Calculated properties

Calculations on HfZrO₄ (space group Cmmm) with DFT-PBEsol yield a computed smallest direct gap of 3.614 eV.
Calculations on t-ZrO₂ (applied [100]–[001] shear of +1.5%) with TASK (remark: doubtful) yield a hole conductivity effective mass (directional harmonic mean) of 1.681 m₀.
With MACE-MPA-0 (machine-learned potential), we obtain for Sr2ScAuO6 (space group Fm-3m) a mean atomic volume of 13.4 Å³ per atom.
With rVV10, we obtain for C₃H₆Cl₆Si₃ (space group P1̄) (under an applied pressure of 2 GPa) (remark: without LO-TO splitting) a top zone-centre optical mode of 3048 cm⁻¹.
With DFT-PBEsol, we obtain for Fe2Pd7 (space group Fmmm) (spins alternating (110) planes) a net spin moment of 0.00 μ_B/atom.
Calculations on Si₂H₈NO₂P (space group P2₁/c) with HISS yield a conduction-band effective mass of 1.31 m₀.
Calculations on Cs2NaMnH6 (space group P-3m1) (-1.5% biaxial strain in the (0001) plane) with MACE-MPA-0 (machine-learned potential) yield a mean atomic volume of 18.3 Å³ per atom.
With DFT-r2SCAN, we obtain for RhNiAgIn₃ (space group Amm2) (+2% isotropic strain within the (001) plane) a computed band-gap energy of 0.00 eV.
Calculations on α-N (space group Pa-3) (-1.2% uniaxial strain along [110]) with HSE06+D3(BJ) (remark: doubtful) yield a hole conductivity effective mass (directional harmonic mean) of 8.194 m₀.
With DSH, we obtain for CdAl₂O₄ (space group Imma) (+1.5% isotropic strain within the (001) plane) a computed smallest direct gap of 5.200 eV.
Calculations on Na₂Zn₂AsP (space group P4̄m2) with MS1 yield a computed band-gap energy of 0.57 eV.
With PBEsol+D3(BJ), we obtain for AgAlSTe (space group Cc) (P1 order with 67% unlike pairs) (remark: doubtful: it includes the strain energy of another functional's geometry) a configurational energy (I212121 ordering taken as zero) of -9.103 meV atom⁻¹.
Calculations on Cr₅Se₄ (space group I4/m) with DFT-r2SCAN (remark: doubtful: a missing or small moment may come from starting with too little spin, or none) yield a formation energy from the elements of -0.17 eV/atom.
Calculations on YRu2NiGa4 (space group R-3m) with DFT-r2SCAN yield a formation energy from the elements of -0.47 eV/atom.
With SOGGA, we obtain for PrCuO₃ (space group R3̄c) (applied [112̄0]–[0001] shear of +3.38%) an electronic DOS in a window of about ±0.2 eV centered on the Fermi energy of 1.602 states/eV per atom, a spin polarisation near the Fermi level of 75.43 % and a largest local spin magnetic moment μ_spin of 1.497 μ_B.
Calculations on MgIrLi₂ (space group I4/mmm) with HSE03 (remark: doubtful) yield an electronic DOS in a window of about ±0.2 eV centered on the Fermi energy of 0.336 states/eV per atom and an average v_F of 7.191 10⁵ m/s.
With SCAN+rVV10, we obtain for Sr₂TeCl₂ (space group R3̄m) a mean atomic volume of 33.3 Å³ per atom.
With DFT-r2SCAN, we obtain for GeTeF₆ (space group R3̄) a mean atomic volume of 19.5 Å³ per atom.
Calculations on NpH2 (space group Fm-3m) (+2.4% biaxial strain in the (001) plane) with DFT-HSE06 (remark: not the ground state) yield an electronic DOS in a window of about ±0.2 eV centered on the Fermi energy of 0.387 states/eV per atom, a spin polarisation near the Fermi level of 48.08 % and a largest local spin magnetic moment μ_spin of 2.939 μ_B.
With DFT-HSE06, we obtain for Cd₂Sn₂HgTe₅ (space group P1̄) (ordered, space group P1̄, 44% unlike pairs) (remark: doubtful: it includes the strain energy of another functional's geometry) a formation energy from the elements of -0.28 eV/atom.
Calculations on Pb₆SSeTe₄ (space group Cm) (-2% isotropic strain within the (100) plane) with r²SCAN+rVV10 yield a mean atomic volume of 30.8 Å³ per atom.
Calculations on AuPdNiGa (space group Pmmm) with DFT-PBEsol (remark: doubtful: it relaxed to a cell whose proportions differ from the given one's by over 8%) yield a polycrystalline transverse sound velocity of 2.324 km/s and a Θ_D (elastic) of 322.7 K.
Calculations on Zr2Ru3CoSi2Ge (space group Amm2) with BEEF-vdW yield a mean atomic volume of 15.3 Å³ per atom.
In the lab, Na3SbSe4 (I-43m) at ambient pressure shows a volume of 26.38 Å³/atom (diffraction). With DFT-PBEsol, we obtain for cubic Na₃SbSe₄ (space group I4̄3m) (under an applied pressure of 4.5 GPa) a mean atomic volume of 22.0 Å³ per atom.